{"formula": "ordered Mg0.2Hg0.2Zn0.6Te", "sg": "R3m", "xc": "PET-MAD-S 1.6 (machine-learned potential)", "bulk modulus K [GPa]": 42}
{"formula": "MnPtP", "sg": "F-43m", "xc": "PET-OMat-S (machine-learned potential)", "remark": "without LO-TO splitting", "ω_max(Γ) [cm^-1]": 213}
{"formula": "W3NbS4Te4", "sg": "P3m1", "xc": "GGA-PBE", "remark": "doubtful: it includes the strain energy of another functional's geometry", "ΔE_f [eV/atom]": -0.43}
{"formula": "cubic SnTe", "xc": "PET-MAD-S 1.6 (machine-learned potential)", "shear modulus (VRH average) [GPa]": 20.09, "Young's modulus (Voigt–Reuss–Hill average) [GPa]": 51.22, "elastic stiffness constant C11 [GPa]": 100.3, "elastic stiffness constant C12 [GPa]": 6.71, "elastic stiffness constant C44 [GPa]": 10.46, "ν (Hill average)": 0.275, "experiment": "shear modulus 20.8 GPa (isotropic average of measured elastic constants), Young's modulus 51.2 GPa (ultrasonic pulse echo), C11 109.3 GPa (298 K), C12 7.5 GPa (298 K), C44 11.72 GPa (298 K), Poisson's ratio 0.3 (ultrasonic pulse echo)"}
{"formula": "ordered Sc0.6Ga0.4N", "sg": "C2/m", "xc": "PET-OMAD-S+D3(BJ) (machine-learned potential)", "minimum optical phonon frequency ω_min at the Γ point (imaginary modes negative) [cm^-1]": 132.1}
{"formula": "ordered Ba0.5Sr0.5ZrO3", "sg": "Amm2", "case": "(010) in-plane biaxial strain of -1.5%", "xc": "GGA-PBE", "a-axis lattice constant [Å]": 8.280, "lattice constant b [Å]": 6.007, "cell parameter along the c axis [Å]": 5.868, "calculated density [g cm⁻³]": 5.728, "mean nearest-neighbour distance [Å]": 2.228, "shortest center-to-vertex distance in the O coordination polyhedron [Å]": 2.045}
{"formula": "ordered Sc0.5Al0.5N", "sg": "P3m1", "xc": "LDA", "computed minimum direct energy gap [eV]": 3.080}
{"formula": "Mo2Nb2CN3", "sg": "P3m1", "xc": "r²SCAN", "density of states within about 0.2 eV of the Fermi energy [states/eV per atom]": 0.301}
{"formula": "Li3Ge2", "sg": "P4/mbm", "xc": "r²SCAN", "remark": "doubtful", "cell parameter along the c axis [Å]": 3.167}
{"formula": "Ca6CoNiTi2O12", "sg": "R32", "xc": "GGA-PBEsol", "a-axis lattice constant [Å]": 9.199, "cell parameter along the c axis [Å]": 10.48, "calculated density [g cm⁻³]": 4.188, "mean nearest-neighbour distance [Å]": 2.059}
{"formula": "monoclinic HfO2", "sg": "P21/c", "xc": "GGA-PBEsol", "calculated density [g cm⁻³]": 10.17, "mean nearest-neighbour distance [Å]": 2.080, "a-axis lattice constant [Å]": 5.104, "lattice constant b [Å]": 5.188, "cell parameter along the c axis [Å]": 5.265, "∠(a, c) of the conventional cell [deg]": 99.62, "experiment": "density 10.108 g/cm³ (monoclinic, baddeleyite type, 298 K, X-ray density), a = 5.116, b = 5.172, c = 5.295 Å (on the paper's own axes)"}
{"formula": "MnPtAs", "sg": "F-43m", "xc": "r²SCAN", "volume per atom [Å^3/atom]": 17.9}